Calculated properties

AuCuSe4 (P2_1/m, #11) | r²SCAN + spin-orbit coupling | r²SCAN energy gap with spin-orbit interaction 0.12 eV; vs measured: optical gap 0.52 eV (roughly, at room temperature, by diffuse reflectance)
Ta7BiO19 (P6_322, #182) | r²SCAN + spin-orbit coupling | r²SCAN energy gap with spin-orbit interaction 3.23 eV
Ag2SrGeSeS3 (P1, #1) | r²SCAN + spin-orbit coupling | r²SCAN energy gap with spin-orbit interaction 0.72 eV
Zn2PI (I-42d, #122) | r²SCAN + spin-orbit coupling | r²SCAN energy gap with spin-orbit interaction 2.30 eV
C15H20N2O2 (C2, #5) | r²SCAN + spin-orbit coupling | r²SCAN energy gap with spin-orbit interaction 3.22 eV
C15H11ClLiN3O4 (P-1, #2) | r²SCAN + spin-orbit coupling | r²SCAN energy gap with spin-orbit interaction 2.95 eV
ThTl2Cl6 (P2_1/c, #14) | r²SCAN + spin-orbit coupling | r²SCAN energy gap with spin-orbit interaction 4.28 eV
KSbH2Br8 (P-1, #2) | r²SCAN + spin-orbit coupling | r²SCAN energy gap with spin-orbit interaction 1.24 eV
LuKRb2Br6 (Fm-3m, #225) | r²SCAN + spin-orbit coupling | r²SCAN energy gap with spin-orbit interaction 4.68 eV
InF (P63/m) | r²SCAN + spin-orbit coupling | r²SCAN energy gap with spin-orbit interaction 1.18 eV
MoW2Te2S4 (P-6m2, #187) | r²SCAN + spin-orbit coupling | r²SCAN energy gap with spin-orbit interaction 0.00 eV
Sn2Cs2Se2S (C2/m, #12) | r²SCAN + spin-orbit coupling | r²SCAN energy gap with spin-orbit interaction 0.66 eV
AlIn3F6 (Fmmm, #69) | r²SCAN + spin-orbit coupling | r²SCAN energy gap with spin-orbit interaction 1.28 eV
LiBeBO3 (P-1) | r²SCAN + spin-orbit coupling | r²SCAN energy gap with spin-orbit interaction 6.97 eV
BiAuNa2 (Cmcm, #63) | r²SCAN + spin-orbit coupling | r²SCAN energy gap with spin-orbit interaction 0.26 eV
PdRb2PoO6 (P-3m1, #164) | r²SCAN + spin-orbit coupling | r²SCAN energy gap with spin-orbit interaction 2.09 eV
Zn2ScAsO6 (C2/c) | r²SCAN + spin-orbit coupling | r²SCAN energy gap with spin-orbit interaction 2.97 eV
Ba3Sc2O5Te (P4/mmm) | r²SCAN + spin-orbit coupling | r²SCAN energy gap with spin-orbit interaction 2.01 eV
HfCs2Br4F2 (I4/mmm, #139) | r²SCAN + spin-orbit coupling | r²SCAN energy gap with spin-orbit interaction 3.72 eV
FeLa6Br10 (P4_1, #76) | r²SCAN + spin-orbit coupling | r²SCAN energy gap with spin-orbit interaction 0.84 eV
C12H18 (P-1, #2) | r²SCAN + spin-orbit coupling | r²SCAN energy gap with spin-orbit interaction 4.13 eV
SbP3O9 (C222_1, #20) | r²SCAN + spin-orbit coupling | r²SCAN energy gap with spin-orbit interaction 5.07 eV
ScO2 (C2/m, #12) | r²SCAN + spin-orbit coupling | r²SCAN energy gap with spin-orbit interaction 3.93 eV
AlInCaS4 (Cmcm, #63) | r²SCAN + spin-orbit coupling | r²SCAN energy gap with spin-orbit interaction 1.92 eV
C14H20O3 (P-1, #2) | r²SCAN + spin-orbit coupling | r²SCAN energy gap with spin-orbit interaction 3.97 eV
W4Zn3MgO16 (P2, #3) | r²SCAN + spin-orbit coupling | r²SCAN energy gap with spin-orbit interaction 3.40 eV
PbRb2Cl4F2 (C2/m, #12) | r²SCAN + spin-orbit coupling | r²SCAN energy gap with spin-orbit interaction 2.29 eV
BaSi2O2N2 (Cmc2_1, #36) | r²SCAN + spin-orbit coupling | r²SCAN energy gap with spin-orbit interaction 3.53 eV; vs measured: BaSi2O2N2 (phase not stated): band gap 6.6 eV
LiNaPo (Pnma, #62) | r²SCAN + spin-orbit coupling | r²SCAN energy gap with spin-orbit interaction 1.28 eV
Nb4OTe9I4 (C2/c, #15) | r²SCAN + spin-orbit coupling | r²SCAN energy gap with spin-orbit interaction 0.41 eV
ScLiCs2At6 (Fm-3m, #225) | r²SCAN + spin-orbit coupling | r²SCAN energy gap with spin-orbit interaction 1.62 eV
KHSe3 (P-1, #2) | r²SCAN + spin-orbit coupling | r²SCAN energy gap with spin-orbit interaction 1.18 eV